Calculated properties

Compound, Space group, Case, Method, Remark, Result, lab value
Ca1 I6 Mg1 Rb2, #6, -, r2SCAN+rVV10, -, theoretical density 4.035 g/cm³; mean nearest-neighbour distance 3.079 angstrom; lattice parameter a 9.180 angstrom; unit-cell parameter b 4.539 angstrom; c 9.916 angstrom; cell angle beta (conventional cell) 96.90 deg, -
Cd1 S2 Sc1, #166, -, DFT-r2SCAN, -, "theoretical density 4.559 g/cm³; mean nearest-neighbour distance 2.673 angstrom; lattice parameter a 3.694 angstrom; c 20.48 angstrom; ⟨d_NN⟩ (Cd site, 6-fold coordination) 2.862 angstrom", -
Mg3 N1 P1, #221, -, DFT-HSE06, -, "theoretical density 2.749 g/cm³; mean nearest-neighbour distance 2.244 angstrom; lattice parameter a 4.145 angstrom; ⟨d_NN⟩ (P site, 12-fold coordination) 2.931 angstrom", -
Mo1 Nb1 Si6 Ta1, #3, -, DFT-r2SCAN, -, theoretical density 7.047 g/cm³; mean nearest-neighbour distance 2.549 angstrom; lattice parameter a 4.709 angstrom; unit-cell parameter b 6.529 angstrom; c 4.749 angstrom; cell angle beta (conventional cell) 119.7 deg, -
Mg2HfZn6, P6/mmm, -, DFT-r2SCAN, -, "theoretical density 6.965 g/cm³; mean nearest-neighbour distance 2.664 angstrom; lattice parameter a 7.601 angstrom; c 2.951 angstrom; ⟨d_NN⟩ (Hf site, 14-fold coordination) 2.936 angstrom", -
RbScGeCl6, P312, -2.25% biaxial strain in the (10-10) plane, DFT-HSE06, -, theoretical density 2.433 g/cm³; mean nearest-neighbour distance 2.590 angstrom; minimum distance from Ge to its nearest neighbors 2.596 angstrom; longest Ge–neighbour distance in the first coordination sphere 2.764 angstrom; strain perpendicular to the (101̄0) plane 2.590 %, -
Al1 Au1 Te4 Zn2, #121, -, DFT-r2SCAN, -, "theoretical density 6.132 g/cm³; mean nearest-neighbour distance 2.652 angstrom; lattice parameter a 6.188 angstrom; c 12.23 angstrom; ⟨d_NN⟩ (Au site, 4-fold coordination) 2.735 angstrom", -
Pd8Zn, I4/mmm, -, DFT-r2SCAN, -, "theoretical density 11.49 g/cm³; mean nearest-neighbour distance 2.724 angstrom; lattice parameter a 8.277 angstrom; c 3.868 angstrom; ⟨d_NN⟩ (Zn site, 12-fold coordination) 2.728 angstrom", -
Al3 As1 In1 N2 P1, #8, -, DFT-r2SCAN, -, theoretical density 4.117 g/cm³; mean nearest-neighbour distance 2.098 angstrom; lattice parameter a 12.34 angstrom; unit-cell parameter b 3.532 angstrom; c 6.188 angstrom; cell angle beta (conventional cell) 99.47 deg, -
As2 Be2 Mg1, #164, -, DFT-HSE06, -, "theoretical density 4.048 g/cm³; mean nearest-neighbour distance 2.381 angstrom; lattice parameter a 3.769 angstrom; c 6.408 angstrom; ⟨d_NN⟩ (As site, 4-fold coordination) 2.295 angstrom", a = 3.781 Å (Guinier powder X-ray diffraction)
Al1 Sc2 Ti1, #225, -, DFT-PBEsol, -, "theoretical density 3.488 g/cm³; mean nearest-neighbour distance 2.942 angstrom; lattice parameter a 6.795 angstrom; ⟨d_NN⟩ (Sc site, 8-fold coordination) 2.942 angstrom", -
Mn2 Ta3, #166, -, DFT-r2SCAN, -, "theoretical density 14.41 g/cm³; mean nearest-neighbour distance 2.598 angstrom; lattice parameter a 4.362 angstrom; c 13.70 angstrom; ⟨d_NN⟩ (Mn site, 8-fold coordination) 2.659 angstrom", -
C1 Cu1 N1 Te1, #186, -, DFT-PBEsol, -, theoretical density 3.927 g/cm³; mean nearest-neighbour distance 1.570 angstrom; lattice parameter a 4.276 angstrom; c 11.60 angstrom, -
Al1 Fe2 Mn1, #225, -, DFT-r2SCAN, not the ground state, "theoretical density 6.469 g/cm³; mean nearest-neighbour distance 2.527 angstrom; lattice parameter a 5.836 angstrom; ⟨d_NN⟩ (Al site, 8-fold coordination) 2.527 angstrom", a = 5.816 Å (experiment)
Pt3 Rh1, #139, -, DFT-r2SCAN, -, "theoretical density 19.17 g/cm³; mean nearest-neighbour distance 2.762 angstrom; lattice parameter a 3.905 angstrom; c 7.814 angstrom; ⟨d_NN⟩ (Pt site, 12-fold coordination) 2.762 angstrom", -
Mg1 O3 Sn1, #63, -, DFT-PBEsol, -, theoretical density 5.841 g/cm³; mean nearest-neighbour distance 2.067 angstrom; lattice parameter a 3.005 angstrom; unit-cell parameter b 9.797 angstrom; c 7.379 angstrom; mean Sn–neighbor distance (6 nearest neighbors) 2.081 angstrom, -
Cd1 Mg1 S2, #31, -, DFT-r2SCAN, -, "theoretical density 3.478 g/cm³; mean nearest-neighbour distance 2.471 angstrom; lattice parameter a 4.080 angstrom; unit-cell parameter b 8.154 angstrom; c 5.765 angstrom; ⟨d_NN⟩ (Mg site, 4-fold coordination) 2.454 angstrom", -
Hg2 Mg3 S2 Te3, #160, -, DFT-r2SCAN, -, theoretical density 5.083 g/cm³; mean nearest-neighbour distance 2.625 angstrom; lattice parameter a 4.398 angstrom; c 53.87 angstrom; mean distance between the Mg site and its first-shell neighbors 2.672 angstrom, -
Mg1 Ni1 Pd2, #123, -, DFT-r2SCAN, -, "theoretical density 8.833 g/cm³; mean nearest-neighbour distance 2.624 angstrom; lattice parameter a 4.306 angstrom; c 3.000 angstrom; ⟨d_NN⟩ (Ni site, 12-fold coordination) 2.757 angstrom", -
Mg1 Mo2 Pt3, #123, -, DFT-r2SCAN, -, "theoretical density 14.55 g/cm³; mean nearest-neighbour distance 2.753 angstrom; lattice parameter a 2.762 angstrom; c 11.99 angstrom; ⟨d_NN⟩ (Pt site, 12-fold coordination) 2.784 angstrom", -
Au1 Cs1 Mg1 Te2, #67, -, DFT-HSE06, -, "theoretical density 5.473 g/cm³; mean nearest-neighbour distance 2.921 angstrom; lattice parameter a 6.994 angstrom; unit-cell parameter b 15.45 angstrom; c 6.843 angstrom; ⟨d_NN⟩ (Mg site, 4-fold coordination) 2.831 angstrom", -
Pt2 S4 Se1 Ta1 Te1, #8, -, r2SCAN+D3(BJ), -, theoretical density 8.004 g/cm³; mean nearest-neighbour distance 2.425 angstrom; unit-cell parameter b 3.532 angstrom; c 8.349 angstrom; cell angle beta (conventional cell) 105.0 deg; mean Se–neighbor distance (3 nearest neighbors) 2.555 angstrom, -
HfWC, P31m, -, DFT-r2SCAN, -, "theoretical density 14.85 g/cm³; mean nearest-neighbour distance 2.169 angstrom; lattice parameter a 5.404 angstrom; c 4.964 angstrom; ⟨d_NN⟩ (Hf site, 3-fold coordination) 2.251 angstrom", -
Al1 Ge1 Si1 Ti2, #44, -, DFT-r2SCAN, -, "theoretical density 4.808 g/cm³; mean nearest-neighbour distance 2.503 angstrom; lattice parameter a 3.812 angstrom; unit-cell parameter b 7.335 angstrom; c 5.520 angstrom; ⟨d_NN⟩ (Ti site, 8-fold coordination) 2.741 angstrom", -
Ga1 In2 Si3 Sr6, #5, -, DFT-r2SCAN, -, theoretical density 4.033 g/cm³; mean nearest-neighbour distance 2.994 angstrom; lattice parameter a 9.957 angstrom; unit-cell parameter b 11.94 angstrom; c 6.481 angstrom; cell angle beta (conventional cell) 103.6 deg, -
Au1 Zn1, #164, superlattice with 3/3 periodicity, DFT-r2SCAN, -, theoretical density 13.59 g/cm³; mean nearest-neighbour distance 2.709 angstrom; lattice parameter a 2.876 angstrom; c 13.42 angstrom; mean Au–neighbor distance (12 nearest neighbors) 2.891 angstrom; mean Zn–neighbor distance (12 nearest neighbors) 2.773 angstrom, -
Pb2 S3 Se3 Zr1, #156, -, r2SCAN+D3(BJ), -, "theoretical density 6.059 g/cm³; mean nearest-neighbour distance 2.702 angstrom; lattice parameter a 3.830 angstrom; c 18.09 angstrom; ⟨d_NN⟩ (Pb site, 6-fold coordination) 2.761 angstrom", -
Li3 P1 S1 Se3, #8, -, DFT-r2SCAN, -, theoretical density 3.012 g/cm³; mean nearest-neighbour distance 2.266 angstrom; lattice parameter a 8.246 angstrom; unit-cell parameter b 8.268 angstrom; c 6.582 angstrom; cell angle beta (conventional cell) 128.0 deg, -
Nb1 Rb1 S2, #187, -, DFT-r2SCAN, -, "theoretical density 4.750 g/cm³; mean nearest-neighbour distance 2.697 angstrom; lattice parameter a 3.483 angstrom; c 8.067 angstrom; ⟨d_NN⟩ (Rb site, 14-fold coordination) 3.446 angstrom", -
GdPd2In, Fm-3m, +1% biaxial strain in the (001) plane, DFT-PBEsol, -, theoretical density 10.50 g/cm³; mean nearest-neighbour distance 2.921 angstrom; minimum distance from In to its nearest neighbors 2.921 angstrom; longest In–neighbour distance in the first coordination sphere 2.921 angstrom; strain perpendicular to the (001) plane -1.326 %, -
As1 Co4 Ni4 P3, #107, -, DFT-r2SCAN, -, theoretical density 7.842 g/cm³; mean nearest-neighbour distance 2.173 angstrom; lattice parameter a 4.919 angstrom; c 11.17 angstrom; mean P–neighbor distance (5 nearest neighbors) 2.188 angstrom; mean As–neighbor distance (5 nearest neighbors) 2.274 angstrom, -
In3 Pd3 Pt3 Sc1 Zr2, #44, -, DFT-r2SCAN, -, theoretical density 11.49 g/cm³; mean nearest-neighbour distance 2.831 angstrom; lattice parameter a 4.666 angstrom; unit-cell parameter b 13.99 angstrom; c 6.538 angstrom; mean Sc–neighbor distance (8 nearest neighbors) 2.869 angstrom, -